DFT results

## CH₃N₃O₂Se [P-1]
HSE06+D3(BJ) results
calculated smallest direct gap: 5.051 eV

## NiO [I4/mmm], spins 120° spiral
HSE06 results
net magnetic moment: 0.0 μB/atom

## Nb₈Au intermetallic [I4/mmm]
LDA (VWN) results
density of states within about 0.2 eV of the Fermi level: 0.901 states/eV per atom

## full-Heusler Co₂MnGe, (111) biaxial strain, ε = +2%
rVV10 results
net magnetic moment: 1.2 μB/atom
observed: unstrained Co2MnGe (Fm-3m): saturation moment per atom 1.267 μB (5 K, SQUID magnetometry)

## Tl2PdF3Br [Amm2]
PET-OMAD-S (machine-learned potential) results
volume: 22 Å³/atom

## lead mercury telluride PbHg₂Te₃ [P-3m1], under an applied pressure of 2 GPa
SevenNet-l3i5 (machine-learned potential) results
volume: 30 Å³/atom

## calcium zirconium oxide Ca₂ZrO₄ [I4/mmm]
DSH results
calculated smallest direct gap: 6.321 eV

## Ca₂H₃Br [P-3m1], under uniaxial strain of -0.8% in the [0001] direction
HSE06 results
lattice constant a: 3.911 Å
lattice constant c: 6.825 Å
density: 2.996 g/cm³
mean distance to the nearest neighbour: 2.446 Å
shortest distance from H to its first shell of neighbours: 2.270 Å
longest distance from H to its first shell of neighbours: 2.588 Å
observed: unstrained Ca2H3Br (P-3m1): a = 3.914, c = 6.97 Å (cell quoted from ICSD entry 420928)

## Zr₄Li intermetallic [C2/m]
SOGGA results
density of states within about 0.2 eV of the Fermi level: 1.046 states/eV per atom

## VS2, sheet, on the lattice of TaS2
PBEsol results
work function: 5.7 eV

## lead vanadium oxide PbVO₃ [P2₁/m]
r2SCAN results
volume: 15 Å³/atom
observed: PbVO3 (P4mm): volume 13.53 Å³/atom (300 K, diffraction)

## Cd₂Cu₂Cs₂Se₃S [Cm]
r2SCAN results
hole mass (harmonic mean over directions): 1.296 m_e

## rubidium sodium scandium sulfide RbNaSc₂S₄ [P-6m2]
PET-MAD-S 1.6+D3(BJ) (machine-learned potential) results
bulk modulus: 55 GPa

## Rh3PtCu3 [R3m]
SevenNet-l3i5 (machine-learned potential) results
shear modulus (Hill average): 68.58 GPa
Young's modulus (Hill average): 185.8 GPa
elastic constant C11: 343.0 GPa
elastic constant C12: 176.4 GPa
elastic constant C13: 141.7 GPa
elastic constant C33: 315.6 GPa

## cobalt digermanide [P4₂/mnm], (001) biaxial strain, ε = +3%
r2SCAN results
calculated band gap: 0.0 eV
observed: unstrained CoGe2 (phase not stated): band gap 0 eV (metallic, no gap)

## barium indium oxide Ba₃In₂O₆ [I4/mmm], under uniaxial strain of +1.5% in the [100] direction
optB88-vdW results
hole mass (harmonic mean over directions): 1.022 m_e

## V₂CrCN₂ [Fmmm], (001) biaxial strain, ε = +1%
BEEF-vdW results
net magnetic moment: 0.0 μB/atom

## PbVF6 [R-3m]
r2SCAN results
volume: 13 Å³/atom

## AgCa₂SbS₄ [Imma], ordering with Imma symmetry, 62% of pairs unlike
r2SCAN results
formation energy: -1.3 eV/atom

## niobium molybdenum carbide NbMoC₂ [P-6]
r2SCAN results
remark: doubtful: the average over energy may be far from the value at the Fermi level itself, and can even change the other way
density of states within about 0.4 eV of the Fermi level: 0.549 states/eV per atom

## sodium gold carbide NaAuC₂ [P4/mmm], (001) biaxial strain, ε = +2%
DD-RSH-CAM results
calculated band gap: 3.1 eV

## W₆PtRh intermetallic [P4/mmm], under an applied pressure of 1.5 GPa
r2SCAN results
volume: 15 Å³/atom

## CH₂ClI [Pna2₁], (001) biaxial strain, ε = -0.5%
r2SCAN results
mean electron effective mass: 1.35 m_e

## Cu₂Bi intermetallic [P6₃/mmc], lattice parameters set to Cu₂In values
PBEsol results
density of states within about 0.2 eV of the Fermi level: 0.337 states/eV per atom